Relaxed structures from a DFT study of Rh on La's site in LaAlO3 (R-3c)

They can include metastable forms and reference structures, such as a clean host or a free molecule. Learned potentials proposed many of the starting structures, and made any amorphous part.

A periodic cell (Al40La39O120Rh, charge -2, atomic moments summing to 2 μB), relaxed in r2SCAN:
200
Lattice="-2.6844 -4.6495 13.1107 8.0532 7.7492 8.7405 -13.4219 1.5498 4.3702" pbc="T T T"
La -5.366 0 3.277
O -2.906 -0.002 3.286
Rh 0.28 0.479 3.279
O -1.319 2.252 3.264
O 1.441 2.489 3.275
Al -13.424 1.542 4.389
Al -8.054 1.549 4.371
Al -2.666 1.535 4.365
La -2.61 -1.509 5.403
La -0.01 3.037 5.43
O -6.783 0.634 5.457
O -9.45 0.903 5.471
O -4.113 0.928 5.469
O 1.317 0.909 5.533
O -7.879 3.098 5.462
La -5.357 3.093 5.459
O -2.541 3.12 5.455
O 2.856 3.102 5.453
O -1.467 0.696 5.562
Al -0.004 -0.006 6.536
Al -10.759 0.006 6.56
Al -5.358 -0.004 6.551
Al 2.68 4.642 6.551
O -6.628 -0.921 7.64
O -9.305 -0.655 7.64
La -8.063 1.539 7.644
La -2.675 1.547 7.642
O -3.948 3.738 7.648
O 1.427 3.726 7.646
O -6.628 4.018 7.65
O -1.259 4.009 7.642
O 4.106 4.006 7.639
O -1.264 -0.905 7.667
O -3.949 -0.631 7.656
O -10.809 1.532 7.661
O -5.532 1.548 7.653
O -0.146 1.544 7.674
O -9.307 3.736 7.653
La 5.377 6.199 7.66
Al -8.056 -1.55 8.743
Al -2.684 -1.546 8.732
Al -5.368 3.1 8.742
Al 0.008 3.1 8.74
Al -10.72 3.088 8.752
O 6.593 7.064 9.74
O -1.42 -2.46 9.827
O -4.108 -2.178 9.832
La -10.802 0.027 9.786
O -7.876 0.005 9.825
La -5.365 0.005 9.832
O -2.523 0.007 9.833
La 0 -0.004 9.821
O -9.453 2.198 9.842
O -4.108 2.194 9.841
O 1.263 2.186 9.846
O -6.783 2.471 9.842
O -1.42 2.476 9.844
La -8.051 4.644 9.836
O -5.205 4.653 9.831
La -2.685 4.65 9.832
O 0.171 4.653 9.825
La 2.704 4.657 9.839
O -1.415 6.827 9.819
O 3.942 6.838 9.833
O 1.263 7.118 9.833
O -13.284 -0.059 9.925
Al -5.37 -3.101 10.928
Al -8.052 1.546 10.927
Al -2.685 1.552 10.928
Al -5.367 6.2 10.93
Al 0.001 6.199 10.922
Al 5.409 6.22 10.938
O -3.948 -3.743 11.995
O -10.903 -1.559 12.031
O -5.533 -1.552 12.021
La -2.688 -1.56 12.012
O -0.17 -1.55 12.02
La -13.425 -1.541 12.007
La -8.053 -1.549 12.02
O -9.314 0.632 12.015
O -3.949 0.636 12.011
O 1.426 0.625 12.02
O -12.004 0.908 12.042
O -6.631 0.911 12.018
O -1.26 0.919 12.021
La -10.739 3.093 12.023
O -8.206 3.095 12.03
La -5.373 3.112 12.033
O -2.852 3.097 12.027
La 0.003 3.102 12.019
O 2.516 3.095 12.028
O -6.633 5.284 12.012
O -1.263 5.275 12.007
O 4.089 5.283 12.002
O -3.943 5.559 12.01
O 1.415 5.56 12.02
O -0.166 7.746 12.015
O -5.523 7.751 11.993
La -2.692 7.75 12.021
Al -10.736 -0.004 13.108
Al -5.371 -0.001 13.11
Al -0.001 -0.009 13.112
Al -8.049 4.653 13.113
Al -2.691 4.654 13.114
Al 2.691 4.656 13.113
O -2.554 -3.054 14.133
O -4.033 8.37 14.101
O -7.882 -3.094 14.195
O -9.473 -0.916 14.2
O -4.107 -0.887 14.197
O -12.152 -0.637 14.222
O -6.793 -0.619 14.211
O -1.426 -0.622 14.209
O -10.57 1.55 14.205
La -2.69 1.548 14.202
La -8.053 1.555 14.21
O -5.207 1.565 14.191
O 0.172 1.552 14.198
La 2.692 1.553 14.2
O -6.795 3.739 14.211
O -1.419 3.73 14.201
O 3.946 3.731 14.202
O -9.477 4.016 14.207
O -4.109 4.028 14.209
O 1.264 4.023 14.209
O -7.913 6.195 14.193
O -2.504 6.194 14.198
La -0.009 6.207 14.206
O 2.864 6.201 14.199
La -5.312 -3.142 14.25
La -5.373 6.28 14.262
Al -8.05 -1.553 15.292
Al -13.424 -1.55 15.299
Al -2.7 -1.542 15.285
Al -10.734 3.099 15.301
Al -5.366 3.107 15.295
Al 0.005 3.1 15.296
O -14.697 -2.456 16.364
O -9.329 -2.464 16.376
O -12.011 -2.191 16.4
O -6.652 -2.187 16.398
La -10.745 -0.011 16.393
O -8.223 -0.002 16.393
La -5.367 -0.012 16.389
O -2.842 0.002 16.386
La 0.007 0.003 16.386
O -6.629 2.179 16.386
O -1.254 2.175 16.386
O -9.316 2.463 16.391
O -3.94 2.456 16.382
O 1.428 2.464 16.382
O -5.519 4.631 16.405
O -0.158 4.639 16.397
O 5.208 4.647 16.391
La -8.036 4.679 16.388
La -2.685 4.65 16.39
La 2.699 4.659 16.379
O -3.917 6.781 16.378
O -6.681 7.024 16.388
Al -2.682 1.541 17.481
Al -8.054 1.553 17.479
Al 2.686 1.551 17.477
Al -5.369 6.243 17.467
La -13.469 -1.595 18.604
O -12.168 0.622 18.575
O -6.799 0.64 18.577
O -1.428 0.624 18.573
O -9.482 0.919 18.574
O -4.111 0.927 18.574
O 1.255 0.917 18.565
O -7.893 3.097 18.575
La -5.37 3.12 18.565
O -2.511 3.098 18.569
La 0.006 3.1 18.573
O 2.845 3.103 18.559
O -4.099 5.281 18.57
O 1.263 5.287 18.573
O -6.785 5.544 18.582
O -1.419 5.574 18.581
Al -10.741 -0.006 19.664
Al -5.367 0.003 19.662
Al -8.051 4.654 19.665
Al -2.681 4.656 19.663
La -2.68 1.542 20.747
O -3.945 3.727 20.75
O 1.418 3.727 20.743
O -10.899 1.549 20.756
O -5.53 1.544 20.761
O -0.164 1.544 20.759
La -8.05 1.552 20.756
O -9.314 3.731 20.752
O -6.631 4.007 20.762
O -1.26 4.014 20.758
Al -5.366 3.098 21.848
Al 0.007 3.104 21.851
O -9.476 2.183 22.936
O -6.787 2.46 22.938
O -5.2 4.645 22.944
La -2.686 4.649 22.94
La -8.052 4.65 22.953

A periodic cell (Al40La39O120Rh, charge -3, atomic moments summing to 1 μB), relaxed in r2SCAN:
200
Lattice="-2.6844 -4.6495 13.1107 8.0532 7.7492 8.7405 -13.4219 1.5498 4.3702" pbc="T T T"
Al -0.001 0 0.025
La -5.368 0.001 3.275
O -2.91 -0.002 3.287
Rh 0.205 0.351 3.279
O -1.34 2.288 3.26
O 1.487 2.568 3.276
Al -2.665 1.538 4.365
Al -8.059 1.552 4.374
La -2.593 -1.504 5.395
La 0.001 2.987 5.383
O -6.777 0.636 5.453
O -9.441 0.895 5.474
O -4.108 0.925 5.471
O -7.872 3.1 5.462
La -5.354 3.093 5.461
O -2.55 3.121 5.457
O 2.869 3.108 5.459
O -1.468 0.709 5.573
O 1.364 0.922 5.591
Al 0.001 -0.002 6.531
Al 2.679 4.641 6.55
Al -10.756 0.008 6.562
Al -5.355 -0.001 6.551
O -6.628 -0.919 7.637
O -9.305 -0.665 7.639
La -8.072 1.546 7.647
La -2.671 1.55 7.64
O -3.948 3.742 7.649
O 1.432 3.728 7.65
O -1.264 4.008 7.65
O 4.107 4.004 7.641
O -1.269 -0.904 7.66
O -3.951 -0.632 7.656
O -10.769 1.533 7.667
O -5.528 1.549 7.657
O -0.148 1.537 7.687
O -9.294 3.742 7.659
O -6.625 4.019 7.652
La 5.38 6.203 7.658
Al -8.056 -1.546 8.746
Al -2.683 -1.542 8.731
Al -10.738 3.092 8.743
Al -5.366 3.103 8.743
Al 0.01 3.101 8.734
O 6.597 7.054 9.737
O -1.414 -2.453 9.825
O -4.103 -2.173 9.836
O -7.871 0.012 9.821
La -5.361 0.012 9.831
O -2.52 0.018 9.826
La 0.003 -0.003 9.82
La -10.816 0.052 9.771
O -9.436 2.212 9.841
O -4.101 2.204 9.84
O -1.417 2.485 9.849
La -8.058 4.644 9.833
O -5.203 4.66 9.829
La -2.684 4.655 9.833
O 0.174 4.656 9.823
La 2.709 4.661 9.836
O -1.411 6.831 9.819
O 3.948 6.845 9.832
O 1.267 7.122 9.835
O -13.293 -0.062 9.93
O 1.266 2.19 9.85
O -6.772 2.474 9.851
Al -5.369 -3.098 10.93
Al -8.051 1.549 10.927
Al -2.683 1.558 10.928
Al -5.365 6.202 10.933
Al 0.003 6.2 10.92
Al 5.41 6.219 10.939
O -3.954 -3.755 11.989
O -10.903 -1.564 12.041
O -5.527 -1.552 12.027
La -2.686 -1.552 12.018
La -13.423 -1.539 12.01
La -8.049 -1.546 12.02
O -0.17 -1.547 12.021
O -9.318 0.635 12.012
O -3.953 0.643 12.005
O 1.426 0.626 12.019
O -6.634 0.907 12.019
O -1.26 0.923 12.018
La -10.737 3.095 12.022
O -8.198 3.094 12.04
La -5.37 3.118 12.035
O -2.85 3.1 12.031
La 0.004 3.103 12.017
O 2.516 3.095 12.034
O -6.631 5.286 12.013
O -1.264 5.277 12.005
O 4.078 5.287 11.994
O -3.941 5.561 12.011
O 1.412 5.56 12.021
O -5.518 7.75 11.998
O -0.164 7.745 12.015
La -2.691 7.759 12.026
O -12.017 0.893 12.054
Al -10.735 -0.004 13.109
Al -5.37 0.002 13.113
Al -0.001 -0.009 13.114
Al -8.047 4.656 13.116
Al -2.692 4.657 13.116
Al 2.692 4.661 13.113
O -2.564 -3.006 14.079
O -4.018 8.377 14.09
La -10.738 -3.098 14.201
O -7.877 -3.089 14.192
O -9.466 -0.911 14.197
O -4.103 -0.864 14.202
O -12.144 -0.64 14.234
O -6.79 -0.612 14.219
O -1.427 -0.604 14.204
La -2.688 1.542 14.209
O -10.568 1.551 14.206
La -8.052 1.557 14.214
O -5.212 1.576 14.185
O 0.176 1.564 14.19
La 2.694 1.552 14.199
O -6.793 3.748 14.217
O -1.415 3.739 14.201
O 3.949 3.732 14.2
O -9.472 4.018 14.218
O -4.108 4.035 14.212
O 1.268 4.032 14.212
O -7.92 6.202 14.185
O -2.505 6.198 14.197
La -0.009 6.214 14.208
O 2.867 6.205 14.197
La -5.282 -3.141 14.268
La -5.374 6.299 14.272
Al -8.049 -1.552 15.292
Al -2.687 -1.555 15.295
Al -13.424 -1.548 15.309
Al -10.733 3.099 15.304
Al -5.364 3.112 15.297
Al 0.008 3.106 15.295
O -14.704 -2.459 16.353
O -9.337 -2.463 16.369
O -12.014 -2.198 16.402
O -6.663 -2.193 16.404
La -10.755 -0.015 16.405
O -8.227 -0.003 16.396
La -5.358 -0.018 16.392
O -2.843 0.013 16.385
La 0.012 0.014 16.388
O -6.632 2.181 16.383
O -1.254 2.187 16.383
O -9.318 2.46 16.394
O -3.939 2.455 16.381
O 1.434 2.467 16.377
O -5.509 4.626 16.416
La -2.682 4.65 16.392
O -0.151 4.64 16.402
O 5.209 4.648 16.394
La -8.031 4.683 16.389
La 2.703 4.664 16.376
O -3.915 6.777 16.377
O -6.716 6.963 16.389
Al -2.68 1.54 17.483
Al -8.054 1.552 17.48
Al 2.691 1.556 17.478
Al -5.37 6.244 17.468
O 2.846 3.113 18.549
O -12.164 0.631 18.579
O -6.799 0.644 18.58
O -1.424 0.631 18.574
O -9.479 0.92 18.578
O -4.113 0.935 18.577
O 1.262 0.926 18.57
O -7.894 3.098 18.575
La -5.368 3.123 18.565
O -2.509 3.104 18.567
La 0.009 3.104 18.574
O -4.095 5.289 18.572
O 1.268 5.297 18.575
O -6.777 5.538 18.592
O -1.417 5.58 18.587
La -13.516 -1.608 18.656
Al -10.742 -0.005 19.665
Al -5.362 0.002 19.661
Al -8.049 4.656 19.667
Al -2.679 4.662 19.664
La -2.678 1.531 20.741
O -3.943 3.724 20.747
O 1.415 3.726 20.735
O -5.53 1.544 20.764
O -0.163 1.545 20.762
O -10.886 1.554 20.76
La -8.049 1.552 20.758
O -9.311 3.734 20.751
O -6.632 4.004 20.765
O -1.26 4.013 20.758
Al -5.363 3.099 21.847
Al 0.013 3.109 21.853
O -9.47 2.192 22.939
O -6.783 2.463 22.942
O -5.197 4.647 22.943
La -8.049 4.654 22.96

A periodic cell (Al40La39O120Rh, charge -1, atomic moments summing to 1 μB), relaxed in r2SCAN:
200
Lattice="-2.6844 -4.6495 13.1107 8.0532 7.7492 8.7405 -13.4219 1.5498 4.3702" pbc="T T T"
Al -0.036 0.012 0.041
La -5.363 0.011 3.278
O -2.894 -0.002 3.293
O -1.334 2.305 3.28
O 1.443 2.502 3.27
Al -2.651 1.542 4.354
Al -8.069 1.556 4.38
La -2.64 -1.476 5.417
La -0.027 3.038 5.403
O -2.586 3.132 5.446
O 2.876 3.136 5.424
O -6.821 0.652 5.507
O -4.13 0.926 5.455
O -9.524 0.975 5.482
La -5.349 3.095 5.45
O -1.473 0.733 5.583
O 1.319 1.012 5.607
Al 0.005 0.031 6.521
Al -5.358 -0.006 6.554
Al -2.687 4.644 6.558
Al 2.679 4.642 6.554
O -1.232 -0.977 7.616
O -3.918 -0.657 7.605
O -9.265 -0.632 7.6
La -2.682 1.558 7.639
O -9.33 3.668 7.625
O 1.431 3.703 7.642
O -6.639 3.979 7.634
O -1.261 3.973 7.622
O 4.115 3.991 7.634
O -6.597 -0.934 7.665
Rh -12.998 0.814 7.651
O -10.99 1.499 7.726
O -5.508 1.531 7.678
O -0.155 1.498 7.739
La -8.019 1.561 7.655
O -3.953 3.738 7.656
O 2.526 6.172 7.679
La 5.372 6.198 7.655
Al -2.682 -1.553 8.727
Al -8.046 -1.547 8.743
Al -5.368 3.103 8.747
Al 0.001 3.094 8.74
Al -10.788 3.098 8.754
O -13.264 0.1 9.69
O 6.512 7.112 9.694
O -4.131 -2.148 9.821
La -10.729 0.013 9.849
O -7.902 0.013 9.811
La -5.363 0.004 9.835
O -2.521 0.031 9.778
La -0.002 -0.003 9.824
O -9.471 2.195 9.837
O -6.79 2.47 9.84
La -8.064 4.645 9.834
La -2.687 4.643 9.835
La 2.693 4.648 9.834
O -5.235 4.673 9.807
O 0.154 4.678 9.79
O 1.226 7.147 9.828
O -1.441 -2.447 9.878
O -4.112 2.22 9.865
O 1.255 2.216 9.876
O -1.427 2.499 9.862
O 3.89 6.827 9.881
O -1.453 6.854 9.887
Al -5.368 -3.101 10.93
Al -8.053 1.546 10.926
Al 2.678 1.542 10.926
Al -2.682 1.551 10.925
Al -5.367 6.196 10.929
Al 0.002 6.194 10.925
Al 5.39 6.24 10.918
O -3.912 -3.767 11.932
La -8.038 -1.562 12.032
La -2.693 -1.552 12.025
O -9.311 0.616 12.016
O -3.947 0.619 11.994
O 1.425 0.619 12.022
O -12.002 0.842 11.973
O -6.628 0.887 11.996
O -1.258 0.88 11.992
La -10.746 3.095 12.016
O -8.2 3.08 12.04
La -5.364 3.094 12.023
La 0.006 3.086 12.017
O 2.554 3.079 12.048
O -1.236 5.239 12.013
O -6.62 5.272 12.028
O 4.17 5.258 12.047
O -3.925 5.523 11.974
O 1.455 5.541 11.977
La -2.684 7.741 11.993
La -13.42 -1.563 12.055
O -10.873 -1.588 12.064
O -5.512 -1.576 12.056
O -0.149 -1.58 12.057
O -2.838 3.067 12.069
O -5.467 7.715 12.069
O -0.163 7.713 12.072
Al -10.741 -0.009 13.113
Al -5.371 0 13.111
Al -0.004 -0.011 13.116
Al -8.055 4.645 13.116
Al -2.681 4.647 13.111
Al 2.704 4.651 13.114
O -2.594 -3.01 14.089
O -2.52 6.256 14.126
La -10.736 -3.097 14.21
O -7.906 -3.078 14.172
O -9.486 -0.886 14.237
O -4.11 -0.844 14.222
O -12.176 -0.629 14.21
O -6.804 -0.608 14.214
O -1.426 -0.623 14.21
La -8.058 1.545 14.207
La -2.687 1.519 14.205
La 2.678 1.546 14.213
O -10.607 1.566 14.168
O -5.216 1.588 14.158
O 0.14 1.572 14.174
O 3.92 3.741 14.249
O -6.799 3.752 14.225
O -1.434 3.768 14.245
O -9.477 4.015 14.215
O 1.25 4.029 14.191
O -4.117 4.057 14.225
O -7.906 6.201 14.205
La -5.39 6.201 14.195
La 0.023 6.192 14.195
O 2.827 6.216 14.175
La -5.311 -3.11 14.267
O -4.194 8.438 14.351
Al -13.426 -1.556 15.321
Al -8.057 -1.554 15.299
Al -2.7 -1.588 15.316
Al -5.376 3.096 15.298
Al 0.009 3.099 15.293
Al -2.635 7.721 15.285
O 1.442 2.437 16.347
O -6.545 7.167 16.317
O -14.657 -2.511 16.428
O -9.323 -2.492 16.382
O -11.985 -2.218 16.353
O -6.656 -2.207 16.375
La -10.753 -0.014 16.405
O -8.22 -0.026 16.429
La -5.353 -0.033 16.386
O -2.815 0.008 16.402
La -0.013 -0.002 16.395
O -6.635 2.155 16.373
O -1.251 2.192 16.399
O -9.317 2.43 16.364
O -3.946 2.44 16.367
La -8.081 4.623 16.385
O -5.561 4.612 16.44
La -2.645 4.581 16.389
O -0.127 4.635 16.416
La 2.701 4.65 16.386
O 5.217 4.607 16.44
O -3.846 6.661 16.391
Al -8.057 1.545 17.481
Al -2.685 1.537 17.487
Al 2.682 1.546 17.484
Al -5.371 6.142 17.5
O -10.57 -1.526 18.539
O -7.899 3.135 18.53
O -2.55 3.119 18.547
O 2.823 3.129 18.525
La -13.517 -1.552 18.629
O -12.17 0.654 18.605
O -6.805 0.678 18.61
O -1.436 0.652 18.602
O -9.486 0.941 18.593
O -4.119 0.924 18.576
O 1.247 0.944 18.577
La -5.376 3.072 18.58
La 0.01 3.096 18.586
O 1.236 5.304 18.622
O -6.821 5.635 18.566
O -1.453 5.585 18.554
O -4.158 5.308 18.655
Al -10.751 -0.014 19.667
Al -2.686 4.645 19.675
Al -8.054 4.659 19.664
O -6.604 3.99 20.707
O -1.233 3.992 20.714
O -10.895 1.509 20.807
La -8.057 1.536 20.759
O -5.507 1.525 20.79
La -2.68 1.525 20.755
O -9.297 3.694 20.759
O -3.919 3.701 20.781
O 1.443 3.703 20.765
Al -5.368 3.093 21.848
Al 0.003 3.098 21.857
O -6.808 2.478 22.931
O -5.236 4.669 22.914
O -9.489 2.217 22.989
La -8.063 4.649 22.959

A periodic cell (Al40La39O120Rh, charge +1, atomic moments summing to 0.9 μB), relaxed in r2SCAN:
200
Lattice="-2.6844 -4.6495 13.1107 8.0532 7.7492 8.7405 -13.4219 1.5498 4.3702" pbc="T T T"
Al 0 0.015 0.024
O -2.925 0.113 3.123
La -5.367 0.033 3.253
O 1.402 2.57 3.35
Al -2.652 1.546 4.293
Al -8.053 1.573 4.37
O -1.196 0.506 5.141
O -6.693 0.648 5.371
La -5.354 3.103 5.446
La -0.002 3.107 5.382
O -9.397 0.843 5.504
O -3.947 0.773 5.482
O -7.876 3.057 5.53
O -2.488 2.97 5.584
O 2.794 2.985 5.584
Al -10.754 0.044 6.536
Al -5.352 0.005 6.552
Al 0.012 0.04 6.643
Al -2.667 4.637 6.55
Al 2.679 4.65 6.554
O -10.984 1.629 7.545
O -0.149 1.653 7.476
O -6.695 -0.787 7.643
O -1.338 -0.773 7.594
La -8.008 1.566 7.633
O -5.483 1.622 7.553
O -9.362 3.795 7.643
La 5.378 6.223 7.64
O -9.398 -0.59 7.746
O -4.015 -0.624 7.734
La -2.732 1.586 7.687
O -3.985 3.841 7.656
O 1.401 3.848 7.691
O -6.678 4.037 7.719
O -1.297 4.07 7.726
O 4.085 4.058 7.724
Rh -13.244 1.055 8.346
Al -8.044 -1.542 8.734
Al -2.688 -1.539 8.729
Al -10.754 3.108 8.704
Al -5.368 3.117 8.742
Al 0.001 3.117 8.724
O -1.348 -2.454 9.717
O 1.292 2.148 9.748
O -12.146 2.246 9.708
O -9.44 2.15 9.735
O 6.625 7.004 9.71
O -4.051 -2.285 9.811
La -5.364 -0.002 9.84
O -4.059 2.178 9.754
O -6.745 2.372 9.809
O -1.377 2.368 9.789
La -8.057 4.655 9.826
La -2.677 4.665 9.834
La 2.684 4.669 9.833
O -1.386 6.819 9.767
O 3.963 6.774 9.751
O 1.291 7.042 9.809
O -13.256 -0.057 9.915
O -7.916 -0.057 9.92
La -10.616 -0.015 9.863
O -2.541 -0.045 9.895
La -0.008 0.006 9.878
O -5.224 4.601 9.915
O 0.138 4.594 9.934
Al -5.364 -3.094 10.919
Al -8.042 1.563 10.922
Al -2.68 1.563 10.919
Al 2.677 1.551 10.923
Al -5.365 6.211 10.914
Al 0.006 6.212 10.929
Al 5.397 6.275 10.91
O -10.899 -1.477 11.921
O -5.506 -1.475 11.92
O -0.145 -1.478 11.925
O -8.199 3.177 11.917
O -2.805 3.182 11.915
O 2.554 3.172 11.92
O -5.505 7.818 11.905
La -8.021 -1.561 12.039
La -2.694 -1.55 12.027
O -9.363 0.744 12.019
O 1.382 0.735 12.028
O -3.993 0.759 12.012
La -5.359 3.118 12.024
La -0.004 3.118 12.02
La -2.687 7.782 11.99
O -0.145 7.814 11.955
O -3.99 -3.711 12.051
O -6.676 0.949 12.089
O -12.053 0.965 12.098
O -1.296 0.951 12.069
La -10.693 3.135 12.067
O -6.65 5.39 12.051
O -1.281 5.401 12.07
O 4.159 5.374 12.076
O -3.964 5.616 12.073
O 1.423 5.608 12.065
Al -10.732 0.011 13.114
Al -5.361 0.014 13.103
Al 0.002 0.007 13.111
Al -8.03 4.668 13.12
Al -2.687 4.664 13.115
Al 2.693 4.655 13.106
O -4.001 8.36 14.025
O -9.416 -0.934 14.106
O -4.041 -0.891 14.097
O -6.767 3.69 14.127
O -1.393 3.724 14.148
O 3.972 3.703 14.147
La -10.717 -3.097 14.206
La -5.282 -3.108 14.215
O -2.553 -3.092 14.195
O -12.104 -0.72 14.194
O -6.731 -0.723 14.195
O -1.371 -0.708 14.181
La -8.04 1.538 14.203
La -2.685 1.535 14.19
La 2.681 1.542 14.207
O -9.444 3.936 14.172
O -4.077 3.929 14.16
O 1.29 3.943 14.165
La 0.012 6.221 14.194
La 5.31 6.199 14.206
La -5.357 6.275 14.161
O -7.886 -3.151 14.283
O -10.581 1.498 14.285
O -5.223 1.503 14.286
O 0.144 1.508 14.275
O 2.823 6.141 14.291
O -7.856 6.139 14.361
O -2.578 6.141 14.352
Al -2.684 -1.571 15.29
Al -13.42 -1.536 15.298
Al -8.046 -1.542 15.29
Al -5.369 3.123 15.276
Al 0.009 3.113 15.283
O -5.518 4.783 16.236
O -14.744 -2.353 16.35
O -8.204 0.079 16.29
O -2.814 0.103 16.276
O -0.131 4.731 16.291
O 5.237 4.719 16.285
O -9.383 -2.353 16.367
O -4.064 -2.229 16.363
La -10.738 -0.002 16.399
La -5.354 -0.002 16.358
La -0.009 0.025 16.366
O -6.664 2.312 16.411
O -1.295 2.315 16.413
O 1.392 2.498 16.437
La -8.092 4.611 16.369
La -2.631 4.609 16.37
La 2.687 4.652 16.394
O -12.067 -2.166 16.469
O -6.718 -2.139 16.507
O -9.358 2.499 16.456
O -3.988 2.531 16.458
O -4.063 7.111 16.454
O -6.539 7.38 16.506
Al 2.683 1.544 17.472
Al -8.045 1.55 17.476
Al -2.679 1.556 17.474
Al -5.366 6.105 17.477
O -12.115 0.616 18.496
O -6.729 0.591 18.485
O -1.386 0.599 18.497
O -4.065 0.809 18.537
O 1.285 0.8 18.532
O -4.059 5.258 18.468
O 1.319 5.276 18.488
O -6.77 5.503 18.506
La -13.506 -1.545 18.575
O -9.423 0.834 18.56
O 2.812 3.038 18.642
La -5.364 3.053 18.576
La 0.014 3.098 18.579
O -1.369 5.462 18.555
O -7.895 3.041 18.655
O -2.537 3.035 18.662
Al -10.742 -0.003 19.653
Al -2.677 4.647 19.66
Al -8.054 4.651 19.657
O -10.884 1.601 20.669
O -5.511 1.619 20.653
O -0.148 1.625 20.655
La -8.059 1.553 20.755
La -2.672 1.553 20.759
O -9.342 3.818 20.776
O -3.986 3.837 20.76
O 1.381 3.837 20.761
O -6.654 4.059 20.797
O -1.301 4.058 20.831
La -5.364 6.151 20.834
Al -5.366 3.098 21.836
Al 0.01 3.11 21.847
O -9.446 2.154 22.873
O -6.756 2.389 22.901
O -5.22 4.619 22.987
La -8.066 4.657 22.958
